Computed values

Tl3AsSe3 (R3m) was studied in DFT-r2SCAN, where its orientationally averaged effective hole mass (harmonic average) equals 0.447 m_0.

In3P2As (P3m1) was studied in DFT (LDA), where its average volume per atom equals 25.6 Å^3/atom.

Within MACE-MPA-0 (machine-learned potential), Ti3Co3Ge2Si (P-6) (+0.75% biaxial strain in the (10-10) plane) is found to have a strain energy per atom of 1.182 meV/atom and a mean in-plane stress (negative in compression) of 1.839 GPa.

Within revTPSS, SnFe4Ti2C (P4/mmm) (pressure: 12 GPa) is found to have an average volume per atom of 11.0 Å^3/atom.

Within DFT-PBE, NbZrN2 (P4/mmm) (-1.5% axial strain in the [100] direction) is found to have a near-Fermi-level density of states (DOS, window half-width ≈ 0.2 eV) of 0.458 states/eV per atom, a strain energy per atom of 2.691 meV/atom and a σ (uniaxial, tension positive) of -5.037 GPa.

Within DFT (LDA), 3R-MoS2 (R3m) ([0001]–[11-20] shear strain: +0.75%) is found to have an orientationally averaged effective hole mass (harmonic average) of 0.653 m_0, a strain energy per atom of 0.073 meV/atom and a shearing stress of 0.194 GPa. In the lab, unstrained MoS2 (2H, P63/mmc) shows a hole mass of 0.8 m_e (in the basal plane, 20 K, ARPES).

Na2Hf3Cl8 (R3m) (+4.5% biaxial strain in the (11-20) plane) was studied in DFT-PBEsol, where its average volume per atom equals 23.9 Å^3/atom.

ordered LiCl0.75Br0.25 (Cmmm) was studied in vdW-DF2, where its calculated electronic band gap equals 5.35 eV.

Within HSE06@PBE, kyawthuite (BiSbO4) (C2/c) is found to have a calculated min. direct gap of 4.288 eV.

In2SrAs2 (P63/mmc) (uniaxial strain ∥ [11-20]: -3.6%, transverse dimensions constant) was studied in MACE-MPA-0 (machine-learned potential), where its min. optical phonon freq. at Γ (imag. as negative) equals 30.82 1/cm.

hexagonal La2O2S (P-3m1) (-1.2% biaxial strain in the (11-20) plane) was studied in optB88-vdW, where its strain energy per atom equals 2.964 meV/atom and its mean in-plane stress (negative in compression) equals -2.045 GPa.

Cs2InSbBr6 (Fm-3m) was studied in DFT-r2SCAN, where its average volume per atom equals 39.7 Å^3/atom.

LaScSi2O7 (C2) was studied in DFT-HSE06, where its calculated electronic band gap equals 6.51 eV.

A sheet of CoO2 (+0.8% uniaxial strain in its plane, at right angles to a shortest lattice vector) was studied in DFT (LDA) (remark: doubtful: the smearing may have much effect on the result), where its spin polarization near E_F equals -59.64 % and its largest local spin magnetic moment μ_spin equals 0.694 Bohr magnetons.

Within PET-MAD-S 1.6 (machine-learned potential), Ag2BaAs2 (I4/mmm) (+4.5% axial strain in the [100] direction) is found to have an average volume per atom of 24.0 Å^3/atom. In experiments on unstrained Ag2BaAs2 (I4/mmm), the volume is 23.02 Å³/atom (295 K, diffraction).

Within rSCAN, MnP-type FeAs (Pnma) (remark: doubtful: it includes the strain energy of another functional's geometry) is found to have an E_f of -0.11 eV atom⁻¹. In the lab, it shows a formation enthalpy of -43.51 kJ/mol (westerveldite, 298.15 K).